Calculated properties

compound, symmetry, method, remark, result, experiment
Al4As4CaS, #156, r2SCAN meta-GGA, -, heat of formation -0.94 eV/atom, -
CO6Si2, #63, r²SCAN+rVV10, -, ρ 2.24 g/cm3; decomposition energy ΔE_d (compound minus competing phases) 24 meV atom⁻¹; energy of cohesion 6.30 eV/atom, -
ClCsO4Ru, #216, "PET-MAD, harmonic, on a structure that the potential relaxed and DFT didn't", -, "lowest Γ-point optical phonon frequency from a machine-learned potential (negative if imaginary) 57 1/cm; ω_max(Γ) (MLIP, no LO-TO splitting) 927 1/cm; MLIP-predicted frequency of the softest cell-doubling mode (negative for an unstable mode) 18 1/cm; largest imaginary phonon frequency from a machine-learning potential (given as negative, 0 if none) 0 1/cm; MLIP maximum phonon frequency 942 1/cm; average vibrational frequency calculated with a machine-learned force field 284 1/cm", -
Cu2Mo2Te5, #143, r²SCAN+rVV10, -, mean atomic volume 23.7 Å³/atom, -
NaCrTe2, P63mc, r2SCAN meta-GGA, the magnetic order is undecided, magnetization M 0.75 μB per atom, "NaCrTe2 (P-3m1): saturation moment per atom = 0.65 μB (single crystal, in a saturating field, 2 K, SQUID magnetometry)"
Sr3Fe4O9, Pm, DFT (PBEsol), -, heat of formation -1.84 eV/atom, -
CrFeLa2O6, #14, r²SCAN+U, -, maximum magnetic moment on an individual atom 3.93 Bohr magnetons; net magnetization 0.00 T; energy change from FM to the most stable non-FM ordering -110 meV per magnetic atom, -
Cu2Hg2Se5Sn, #1, r²SCAN+rVV10, -, heat of formation -0.18 eV/atom, -
Ca3Zr4As3, Cmmm, r2SCAN meta-GGA, -, heat of formation -0.91 eV/atom, -
HfNb2O7, #14, r²SCAN+rVV10, -, ρ 6.73 g/cm3; decomposition energy ΔE_d (compound minus competing phases) 13 meV atom⁻¹; energy of cohesion 7.22 eV/atom, -
CoCrErSi2, #129, r2SCAN meta-GGA, -, ρ 7.26 g/cm3; decomposition energy ΔE_d (compound minus competing phases) 10 meV atom⁻¹; DOS at E_F 0.31 per eV per atom, -
Ag2RhSe5Si, #12, r²SCAN+rVV10, -, mean atomic volume 23.7 Å³/atom, -
Fe2Nd2O3Se2, #139, r2SCAN meta-GGA, -, rigidity modulus 47 GPa; elastic modulus 120 GPa, -
Ca2CrSiO7·3H2O, #146, r²SCAN+rVV10, -, calculated VBM–CBM gap 2.36 eV, -
Fe3SbSn6, #12, r2SCAN meta-GGA, -, heat of formation 0.23 eV/atom, -
MgRb2SnTe4, #121, r²SCAN+rVV10, -, heat of formation -0.92 eV/atom, -
AgCuF6S, #1, r²SCAN+rVV10, -, ρ 4.44 g/cm3; decomposition energy ΔE_d (compound minus competing phases) 41 meV atom⁻¹; energy of cohesion 3.36 eV/atom, -
CoGaGe2, #13, r2SCAN meta-GGA, -, heat of formation -0.06 eV/atom, -
SeSiTe, #14, r²SCAN+rVV10, -, mean atomic volume 30.4 Å³/atom, -
Co4Ga3Zn, #229, r2SCAN meta-GGA, -, magnetization M 0.00 μB per atom, -
Ba2S5W, #19, r2SCAN meta-GGA, -, ρ 4.88 g/cm3; decomposition energy ΔE_d (compound minus competing phases) 65 meV atom⁻¹; energy of cohesion 4.86 eV/atom, -
Si3V2Zn, #123, r2SCAN meta-GGA, -, ρ 5.14 g/cm3; decomposition energy ΔE_d (compound minus competing phases) 382 meV atom⁻¹; energy of cohesion 4.17 eV/atom; DOS at E_F 0.45 per eV per atom, -
Sc6ZnGaC2, Fm-3m, r2SCAN meta-GGA, -, ρ 3.96 g/cm3; decomposition energy ΔE_d (compound minus competing phases) 15 meV atom⁻¹; energy of cohesion 5.01 eV/atom; DOS at E_F 0.91 per eV per atom, -
(0001)-oriented CsF13Zr3 surface, #166, r²SCAN+rVV10, -, ionisation energy 8.75 eV, -